Computed values

LDA predicts that Pb2TiSnO6 (space group Fm-3m) has a Poisson's ratio (Voigt–Reuss–Hill average) of 0.345, a vL (polycrystal) of 5.604 km s⁻¹, a speed of sound (shear waves, polycrystal) of 2.728 km s⁻¹ and a Debye temperature ΘD from the average sound velocity of 392.6 K.
As measured, BN (cubic, F-43m) has an electron affinity of -0.3 eV. r²SCAN predicts that the cubic boron nitride(110) surface (3.8 Å thick layer) has an electron affinity χ of 5.39 eV.
As measured, CdSnAs2 (chalcopyrite, I-42d) has a density of 5.72 g/cm³. PBEsol gives CdSnAs2 (space group R-3m) an a-axis length of 3.973 Å, a length of lattice vector c of 19.61 Å, a ρ_calc of 7.081 g cm⁻³, an average nearest-neighbor distance of 2.816 Å and a minimum nearest-neighbour distance of 2.816 Å.
PBEsol gives a neutral interstitial F atom in HfZr3O8 (space group Pmm2, orthorhombic) (24-atom host supercell) a largest displacement of a host atom of 0.214 Å.
PBEsol gives the MnCoP(010) surface (space group Pnma, orthorhombic) (6.8 Å thick layer) a total magnetic moment per atom of 0.97 μ_B/atom.
PBE predicts that a neutral interstitial N atom in C54 titanium disilicide (-3% biaxial strain in the (010) plane, 36-atom supercell) has a largest displacement of a host atom of 0.343 Å.
PET-OMAD-S (machine-learned potential) gives the L12 Mg3Sn(111) surface (5.1 Å thick layer) a surface formation energy of 0.57 J/m2.
r²SCAN+SOC gives a nanosheet of TiSnSe4 (space group P2/m, monoclinic) (number of layers: 2) a work function Φ of 5.88 eV.
LDA predicts that In2NbVO6 (space group R-3, rhombohedral) (remark: doubtful: it includes the strain energy of another functional's geometry) has a ΔHf of -2.25 eV atom⁻¹.
MACE-MPA-0 (machine-learned potential) predicts that an As substitutional on Se in a sheet of WSeTe (substitution level 1/12) has a ΔE_sub of 0.64 eV.
PBE+D3(BJ) gives O substituting for F in matlockite-type BaFCl (space group P4/nmm) (25% O) a total spin moment per cell of 1 Bohr magnetons and a maximum atom-resolved spin moment of 0.607 Bohr magnetons.
PW91 predicts that MoRuN2 (space group P63/mmc, hexagonal) has a mean density of states in a window of roughly ±0.2 eV centred on EF of 0.760 states/eV per atom.
LDA predicts that a neutral S vacancy defect (6-fold site) in Ba3SnS5 (space group I4/mcm, tetragonal) (36-atom host supercell) has a calculated widest band gap in the vicinity of the Fermi level of 1.637 eV and a calculated energy separation between the highest filled and lowest empty states of 1.637 eV.
PBE predicts that Mg3ZnSi4O12 (space group C2, monoclinic) (remark: doubtful) has a direction-averaged hole mass mh (harmonic mean) of 4.496 m0.
PBE+D3(BJ) predicts that a nanosheet of HfPtS2Te2 (space group Pm, monoclinic) (number of layers: 2) has an average nearest-neighbor distance of 2.528 Å, a thickness d from the bottommost to the topmost atom of 9.403 Å and a mean interlayer d-spacing of 6.046 Å.
When La2Zr2O7 (Fd-3m) is measured, the volume is 14.35 Å³/atom (diffraction). r²SCAN gives La2Zr2O7 (space group Fd-3m) an atomic volume of 14.4 Å³/atom.
HSE06@PBE predicts that In3Al3As5P (space group Cm) has a calculated energy gap of 1.40 eV.
PBE predicts that Si substituting for Al (6-fold site) in InAlO3 (space group P1) (1 in 6) has an a-axis length of 3.104 Å, a b of 6.237 Å, a length of lattice vector c of 6.643 Å, an average distance from the impurity site to the 6 nearest atoms of 1.863 Å and a volumetric strain based on volume per atom of 0.550 %.
optB86b-vdW+U gives CrGaO3 (space group R3c, rhombohedral) a calculated widest band gap in the vicinity of the Fermi level of 2.926 eV and a calculated energy separation between the highest filled and lowest empty states of 2.926 eV.
PBEsol predicts that the FeCu(110) surface (space group P4/mmm, tetragonal) (7.0 Å thick layer) has a work function Φ of 4.57 eV.
PBE gives the (11-20) surface of CoAl (space group R-3m) (8.1 Å film) a surface formation energy of 1.81 J/m2.
PBEsol gives a neutral In vacancy defect (10-fold site) in InGaSb2 (space group Cm, monoclinic) (32-atom cell, μi = μi(pure element)) a defect formation enthalpy ΔHf of 0.67 eV.
PET-MAD-S 1.6 (machine-learned potential) predicts that the Sr2TiSnO6(100) surface (space group I4/m, tetragonal) (5.7 Å thick layer) has a surface formation energy of 1.10 J/m2.
PBE gives Pb2MoWO8 (space group I-4, tetragonal) an average electron effective mass of 1.10 m0.